DFT results

## ScGaN2 (space group P4/mmm)
GGA-PBEsol results
lattice constant a: 3.082 angstrom
lattice parameter c: 4.393 angstrom
calculated density: 5.679 g/cm3
mean distance to the closest neighbouring atom: 2.179 angstrom

## AgCu3Ni2Sn2 (space group Amm2, No. 38), pressure: 4 GPa
GGA-PBE results
lattice constant a: 4.355 angstrom
b-axis length: 5.634 angstrom
lattice parameter c: 9.360 angstrom
calculated density: 9.447 g/cm3
mean distance to the closest neighbouring atom: 2.620 angstrom
shortest Cu–neighbor distance in the first coordination shell: 2.558 angstrom

## La3CrO6 (space group Cmc21, No. 36)
PBE+U results
lattice constant a: 9.439 angstrom
b-axis length: 11.86 angstrom
lattice parameter c: 5.788 angstrom

## rhombohedral graphite (C), +1% isotropic strain within the (0001) plane
r2SCAN+rVV10 results
lattice constant a: 2.482 angstrom
lattice parameter c: 10.05 angstrom
calculated density: 2.232 g/cm3
mean distance to the closest neighbouring atom: 1.433 angstrom
shortest C–neighbor distance in the first coordination shell: 1.433 angstrom
largest C–ligand distance in the first coordination shell: 1.433 angstrom
measured: unstrained C (graphite β, rhombohedral, R-3m): a = 2.461, c = 10.061 Å (hexagonal axes); unstrained C (hexagonal diamond (lonsdaleite, 2H), P63/mmc): density = 3.52 g/cm³ (theoretical density from lattice constants)

## GeSc2Se2Te2 (space group Imm2, No. 44), -2% strain applied along the [001] axis
GGA-PBE results
lattice constant a: 5.673 angstrom
b-axis length: 5.824 angstrom
lattice parameter c: 11.15 angstrom
calculated density: 5.189 g/cm3
mean distance to the closest neighbouring atom: 2.704 angstrom
shortest Te–neighbor distance in the first coordination shell: 2.825 angstrom

## BaSn2PAs (space group P4mm, No. 99)
r2SCAN meta-GGA results
lattice constant a: 5.156 angstrom
lattice parameter c: 6.414 angstrom
calculated density: 4.680 g/cm3
mean distance to the closest neighbouring atom: 2.794 angstrom

## trirutile Ta2VO6
GGA-PBE results
lattice constant a: 4.815 angstrom
lattice parameter c: 9.111 angstrom
calculated density: 7.999 g/cm3
mean distance to the closest neighbouring atom: 2.011 angstrom
measured: a = 4.667, c = 9.129 Å (diffraction)

## FeIrNi2 (space group Fm-3m, No. 225)
GGA-PBE results
remark: doubtful
lattice constant a: 5.733 angstrom
calculated density: 12.88 g/cm3
mean distance to the closest neighbouring atom: 2.482 angstrom

## IrAl3 (space group P63/mmc, No. 194)
GGA-PBE results
lattice constant a: 4.297 angstrom
lattice parameter c: 7.793 angstrom
calculated density: 7.280 g/cm3
mean distance to the closest neighbouring atom: 2.523 angstrom
measured: c = 7.756 Å (Na3As type)

## BaCaW2O8 (space group I-4, No. 82), -1% isotropic strain within the (001) plane
GGA-PBEsol results
lattice constant a: 5.391 angstrom
lattice parameter c: 12.03 angstrom
calculated density: 6.394 g/cm3
mean distance to the closest neighbouring atom: 1.918 angstrom
shortest W–neighbor distance in the first coordination shell: 1.783 angstrom
largest W–ligand distance in the first coordination shell: 1.787 angstrom

## Na2NF (space group P-6m2, No. 187), pressure: 5 GPa
GGA-PBEsol results
lattice constant a: 3.531 angstrom
lattice parameter c: 9.458 angstrom
calculated density: 2.568 g/cm3
mean distance to the closest neighbouring atom: 2.069 angstrom
⟨dNN⟩ (Na site, 6-fold coordination): 2.376 angstrom

## rock-salt ZrN (space group Fm-3m)
GGA-PBE results
lattice constant a: 4.594 angstrom
calculated density: 7.208 g/cm3
mean distance to the closest neighbouring atom: 2.297 angstrom
shortest Zr–neighbor distance in the first coordination shell: 2.297 angstrom
largest Zr–ligand distance in the first coordination shell: 2.297 angstrom
measured: a = 4.577 Å (fcc), density = 7.32 g/cm³ (fcc)